Calculated properties

Q: What does PBE give for Ca2AlNbO6 (space group No. 14)?
A: The formation energy is -3.0 eV atom⁻¹.

Q: What does rVV10 give for Na2CdSnS4 (space group No. 5)?
A: The formation energy is -0.8 eV atom⁻¹.

In experiments on TiH2 (Fm-3m), the formation enthalpy is -144.4 kJ/mol (powder, experimental value quoted from a compilation).
Task: estimate the MACE-MPA-0 (a learned potential that was trained on PBE), at its own relaxed structure and not DFT's result for δ-TiH2 (space group Fm-3m).
Answer: formation energy -0.5 eV atom⁻¹

Task: estimate the HSE06 result for Na2IrO3 (space group C2/m).
Answer: formation energy -1.2 eV atom⁻¹

Experimentally, FeWO4 (P2/c) has a formation enthalpy of -276 kcal/mol (298 K).
Q: What does rev-vdW-DF2 give for ferberite (iron(II) tungstate) (space group No. 13)?
A: The formation energy is -1.9 eV atom⁻¹.

Q: What does B3LYP give for YAuGe (space group No. 186)?
A: The formation energy is -0.9 eV atom⁻¹.

As measured, NdIr2 (Fd-3m) has a formation enthalpy of -202.8 kJ/mol (powder, direct synthesis calorimetry).
Task: estimate the vdW-DF-cx result for cubic Laves phase NdIr2.
Answer: formation energy -0.7 eV atom⁻¹

Q: What does r2SCAN give for CABB (space group No. 225)?
A: The formation energy is -1.3 eV atom⁻¹.

Task: estimate the PBE+U result for Ba2V4Te3O18 (space group No. 15).
Answer: formation energy -2.3 eV atom⁻¹

In the lab, YCl3 (C2/m) shows a formation enthalpy of -232.7 kcal/mol (CrCl3 type, 298 K).
Task: estimate the BLYP result for yttrium(III) chloride (space group No. 12) (remark: it relaxed far from the starting structure).
Answer: formation energy -2.5 eV atom⁻¹

Task: estimate the HSE06 result for half-Heusler TiCoSn.
Answer: formation energy -0.2 eV atom⁻¹

Experimentally, AlN (P63mc) has a formation enthalpy of -318.6 kJ/mol, or -1.651 eV/atom (hexagonal).
Task: estimate the PBE result for 2H-aluminum nitride.
Answer: formation energy -1.4 eV atom⁻¹